Simulation summary

Q: What does AM05 give for substitutional As on the Ge site in lithium niobate-type zinc metagermanate (substituted fraction x = 1/8) (remark: doubtful)?
A: The theoretical widest gap near the Fermi level is 1.040 eV.

Task: estimate the r2SCAN+D3(BJ) result for substitutional C on the N site (next to 1 Al and 3 Ga) in trigonal Ga5AlN4P2 (P3) (substituted fraction x = 1/12).
Answer: theoretical widest gap near the Fermi level 1.079 eV and theoretical gap between filled and empty levels 0.000 eV

Task: estimate the HSE result for a neutral O vacancy in rhombohedral strontium hafnate (R-3c) (30-site supercell).
Answer: theoretical widest gap near the Fermi level 3.102 eV and theoretical gap between filled and empty levels 1.819 eV
Experimentally, undoped SrHfO3 (cubic perovskite, Pm-3m) has a band gap of 6.1 eV.

Q: What does MS-B86bl give for wolframite-type magnesium molybdate?
A: The theoretical widest gap near the Fermi level is 2.743 eV and the theoretical gap between filled and empty levels is 2.743 eV.
Experiment gives MgMoO4 (C2/m) a band gap of 4.97 eV (single crystal, optical absorption edge).

Q: What does r2SCAN+D4 give for a neutral P vacancy (site 3 of 4) in monoclinic In2Ga5P4As3 (Cm) (28-site supercell)?
A: The theoretical widest gap near the Fermi level is 0.214 eV and the theoretical gap between filled and empty levels is 0.000 eV.

Task: estimate the HSE result for a neutral O vacancy (site 1 of 5) in tetragonal HZO (I41md) (24-site supercell).
Answer: theoretical widest gap near the Fermi level 3.445 eV and theoretical gap between filled and empty levels 2.031 eV

Q: What does AM05 give for Al substituting for Mo in scheelite-type SrMoO4 (I41/a) (1 in 4)?
A: The theoretical widest gap near the Fermi level is 3.037 eV and the theoretical gap between filled and empty levels is 0.154 eV.

Q: What does DD-RSH-CAM give for substitutional As on the Te site in cubic Hg3Te2Cl2 (I213) (substituted fraction x = 1/8) (remark: doubtful)?
A: The theoretical widest gap near the Fermi level is 1.525 eV.
When undoped Hg3Te2Cl2 (I213) is measured, the band gap is 3.0 eV.

Task: estimate the HISS result for substitutional Cr on the Si site in orthorhombic magnesium orthosilicate (Cmc21) (substituted fraction x = 1/6).
Answer: theoretical widest gap near the Fermi level 3.598 eV, theoretical gap between filled and empty levels 3.598 eV, net spin moment of the cell 2 μB and largest spin moment on one atom 1.742 μB
In the lab, undoped Mg2SiO4 (forsterite, Pnma) shows a band gap of 8.4 eV (single crystal).

Q: What does GGA-PBEsol give for MgCN2 (P63/mmc)?
A: The theoretical widest gap near the Fermi level is 3.553 eV and the theoretical gap between filled and empty levels is 3.553 eV.

Task: estimate the HSE result for substitutional Zn on the Al site (site 3 of 5) in trigonal InAl5As2Sb4 (P3m1) (substituted fraction x = 1/20).
Answer: theoretical widest gap near the Fermi level 1.035 eV and theoretical gap between filled and empty levels 0.000 eV

Task: estimate the GW (G0W0 from r2SCAN) result for substitutional S on the O site (site 2 of 4) in monoclinic barium tellurate (P21/c) (substituted fraction x = 1/32).
Answer: theoretical widest gap near the Fermi level 4.899 eV and theoretical gap between filled and empty levels 4.899 eV

Task: estimate the HSE result for orthorhombic magnesium silicon nitride.
Answer: theoretical widest gap near the Fermi level 5.554 eV and theoretical gap between filled and empty levels 5.554 eV
As measured, it has a band gap of 5.6 eV (wurtzite-type superstructure, orthorhombic, powder, X-ray absorption and emission spectroscopy).

Q: What does r2SCAN+D3(BJ)-ATM give for a neutral O vacancy (site 7 of 8) in zeta-vanadium(V) oxide (42-site supercell)?
A: The theoretical widest gap near the Fermi level is 1.551 eV and the theoretical gap between filled and empty levels is 0.000 eV.
Experimentally, undoped V2O5 (Pmmn) has a band gap of 2.23 eV.

Q: What does DD-RSH-CAM give for substitutional Cd on the Al site in tetragonal lithium aluminum oxide (I41/amd) (substituted fraction x = 1/10)?
A: The theoretical widest gap near the Fermi level is 5.956 eV, the theoretical gap between filled and empty levels is 2.642 eV, the net spin moment of the cell is 1 μB and the largest spin moment on one atom is 0.318 μB.

Q: What does LDA give for tetragonal cadmium silicon phosphide (I-42d)?
A: The theoretical widest gap near the Fermi level is 1.281 eV and the theoretical gap between filled and empty levels is 1.281 eV.
Experimentally, it has a band gap of 2.2 eV (chalcopyrite, 0 K).